Computed values

At the DFT (r2SCAN) level, Ni₃Rh₅ in P-6m2, hexagonal shows a bulk modulus B_0 of 237 GPa.

At the DFT (r2SCAN) level, PdV2S4 in C2/m shows a bulk modulus B_0 of 86 GPa.

According to DFT (r2SCAN), Sc₂WN₄ in Fd-3m, cubic has a bulk modulus B_0 of 214 GPa.

At the DFT (r2SCAN) level, Ca₂MnAl₃ in P6₃/mmc, hexagonal shows a bulk modulus B_0 of 58 GPa.

At the DFT (r2SCAN) level, CdFe₂Te₄ in I-42m, tetragonal shows a bulk modulus B_0 of 27 GPa.

According to DFT (r2SCAN), Mn2Si3O8 in P2221 has a bulk modulus B_0 of 52 GPa.

As measured, Ge4TeSe3 (alloy, P63mc) has a bulk modulus of 20 GPa (synchrotron powder XRD in a diamond anvil cell). At the r2SCAN+rVV10 level, Ge₄TeSe₃ in R3m, rhombohedral shows a bulk modulus B_0 of 37 GPa.

According to DFT (r2SCAN), Fe2Ge in Pbcm has a bulk modulus B_0 of 132 GPa.

According to DFT (r2SCAN), LiCoCr₄S₈ in F-43m, cubic has a bulk modulus B_0 of 80 GPa.

According to DFT (PBEsol), Cr₃Al₃C in Fd-3m, cubic has a bulk modulus B_0 of 192 GPa.

According to r2SCAN+U, Gd4MgMnCr2O12 in P-1 has a bulk modulus B_0 of 187 GPa.

At the r2SCAN+rVV10 level, SrAuSb in P6₃/mmc, hexagonal shows a bulk modulus B_0 of 57 GPa.

According to r2SCAN+U, CoFe₃In₄O₁₂ in P2₁/m, monoclinic has a bulk modulus B_0 of 187 GPa.

At the DFT (r2SCAN) level, wurtzite-derived orthorhombic ZnSnN₂ in Pna2₁, orthorhombic shows a bulk modulus B_0 of 151 GPa.

According to DFT (PBEsol), Cr23C6-type Co₂₀Al₃B₆ has a bulk modulus B_0 of 258 GPa.

According to DFT (r2SCAN), SiP₂O₇ in C2/c, monoclinic has a bulk modulus B_0 of 118 GPa.

At the DFT (r2SCAN) level, La₂Be₂GeSi in P6₃mc, hexagonal shows a bulk modulus B_0 of 82 GPa.

According to r2SCAN+rVV10, Ag₂SeO₃ in P2₁/c, monoclinic has a bulk modulus B_0 of 58 GPa.

According to DFT (r2SCAN), Ruddlesden-Popper Sr2ZrO4 in I4/mmm has a bulk modulus B_0 of 129 GPa.

In the lab, AlO(OH) (Pmn21) shows a bulk modulus of 152 GPa (powder, static compression). At the DFT (r2SCAN) level, AlO(OH) in Pmn2₁, orthorhombic shows a bulk modulus B_0 of 172 GPa.

At the r2SCAN+U level, YMoO₃ in R3c, rhombohedral shows a bulk modulus B_0 of 165 GPa.

According to DFT (r2SCAN), Fe₂CoPt in P4/mmm, tetragonal has a bulk modulus B_0 of 206 GPa.

According to DFT (r2SCAN), CuBS₂ in Pmc2₁, orthorhombic has a bulk modulus B_0 of 120 GPa.

At the r2SCAN+U level, Mo₃O₈ in P2₁/c, monoclinic shows a bulk modulus B_0 of 22 GPa.